## PtGe₂ (Fm3̄m, cubic)
r²SCAN results
volume: 18.1 Å³/atom
measured: PtGe2 (Pnnm): volume 17.39 Å³/atom (diffraction)

## HfZrCN (P-3m1), 4 + 4 superlattice
GGA-PBEsol results
volume: 12.0 Å³/atom

## ordered SnSbO₂I₀.₅Cl₀.₅ (Amm2, orthorhombic)
MS2 results
volume: 19.4 Å³/atom

## MgNb₂C (R3̄m, rhombohedral)
GGA-PBEsol results
volume: 15.7 Å³/atom